Computed values

Q: What does DFT-PBEsol give for Hg4SSeTe2 (P3m1)?
A: The incompressibility is 47 GPa.

Q: What does DFT-PBEsol give for Ti2TaAl intermetallic (Fm-3m, no. 225)?
A: The incompressibility is 144 GPa.

Q: What does MACE-MPA-0 (machine-learned potential) give for Pb5S2SeTe2 (C2/m, no. 12)?
A: The incompressibility is 41 GPa.

Q: What does PET-MAD-S 1.6 (machine-learned potential) give for BaTiN2 (barium titanium nitride) (I-42d, no. 122)?
A: The incompressibility is 101 GPa.

Task: estimate the SevenNet-0 (machine-learned potential) result for YTl2BiS4 (yttrium thallium bismuth sulfide) (P2/m, no. 10).
Answer: incompressibility 43 GPa

Task: estimate the BLYP result for Ag3AsSe4 (P-43m, no. 215).
Answer: incompressibility 37 GPa

Q: What does MACE-MPA-0 (machine-learned potential) give for LiSr2AgAs2 (lithium strontium silver arsenide) (P-6m2, no. 187)?
A: The incompressibility is 47 GPa.

Task: estimate the DFT-PBEsol result for chalcopyrite NaPN2 (I-42d).
Answer: incompressibility 134 GPa

Task: estimate the SevenNet-0 (machine-learned potential) result for Al3BSbAs3 (Amm2, no. 38).
Answer: incompressibility 69 GPa

Q: What does DFT-PBEsol give for LaTaNi2Ge2 (P-3m1)?
A: The incompressibility is 131 GPa.

Task: estimate the DFT-PBEsol result for Al3As2Sb (Imm2).
Answer: incompressibility 65 GPa

Task: estimate the DFT-PBEsol result for Ga3PAsSb (P3m1).
Answer: incompressibility 65 GPa

Task: estimate the MACE-MPA-0+D3(BJ) (machine-learned potential) result for Hg2MgZn3S4Se2 (Pm, no. 6).
Answer: incompressibility 59 GPa

Task: estimate the MACE-MPA-0+D3(BJ) (machine-learned potential) result for BiSbIn2O6 (R3, no. 146).
Answer: incompressibility 70 GPa

Task: estimate the DFT-PBEsol result for HfRuRhAl (F-43m).
Answer: incompressibility 217 GPa

Q: What does SevenNet-0 (machine-learned potential) give for Pd5Ag2Cu intermetallic (I4/mmm, no. 139)?
A: The incompressibility is 133 GPa.

Q: What does DFT-PBEsol give for ZrPd3Au2 intermetallic (Cmmm, no. 65)?
A: The incompressibility is 186 GPa.

Task: estimate the PET-OMAD-S (machine-learned potential) result for Zr2InC (zirconium indium carbide) (R3m, no. 160).
Answer: incompressibility 110 GPa
When Zr2InC (211 MAX phase, hexagonal, P63/mmc) is measured, the bulk modulus is 127 GPa (powder, high-pressure XRD in DAC).

Task: estimate the DFT-HSE06 result for RhPt2Pd (P4/mmm).
Answer: incompressibility 249 GPa

Q: What does DFT-PBEsol give for AgAlSiO4 (I-4)?
A: The incompressibility is 87 GPa.

Task: estimate the rVV10 result for RuNiCuGa intermetallic (F-43m, no. 216).
Answer: incompressibility 177 GPa

Q: What does DFT-PBEsol give for SrCaMgSe3 (strontium calcium magnesium selenide) (C2/c, no. 15)?
A: The incompressibility is 52 GPa.

Q: What does PET-OMat-S (machine-learned potential) give for CaLaPdGa intermetallic (F-43m, no. 216)?
A: The incompressibility is 52 GPa.

Q: What does GFN1-xTB (tight binding) give for Ga2AlP2As (P-3m1, no. 164)?
A: The incompressibility is 79 GPa.

Q: What does DFT-PBEsol give for CdZn4Se2Te3 (R3m, no. 160)?
A: The incompressibility is 52 GPa.

Q: What does DFT-PBEsol give for Mg2Sc2Rh3 intermetallic (R-3m, no. 166)?
A: The incompressibility is 101 GPa.

Task: estimate the WC result for KSrBiI6 (P312).
Answer: incompressibility 9 GPa

Q: What does DFT-PBEsol give for Na2CaMgAs2 (sodium calcium magnesium arsenide) (P-4m2, no. 115)?
A: The incompressibility is 29 GPa.

Task: estimate the DFT-PBEsol result for LiSbTe2 (R-3m, no. 166).
Answer: incompressibility 36 GPa

Q: What does DFT-PBEsol give for NaSrScF6 (sodium strontium scandium fluoride) (P312, no. 149)?
A: The incompressibility is 52 GPa.

Task: estimate the DFT-PBEsol result for LiCuInAlTe2S2 (P1, no. 1).
Answer: incompressibility 48 GPa

Q: What does PET-OMAD-S (machine-learned potential) give for rock-salt scandium monosulfide (Fm-3m, no. 225)?
A: The incompressibility is 105 GPa.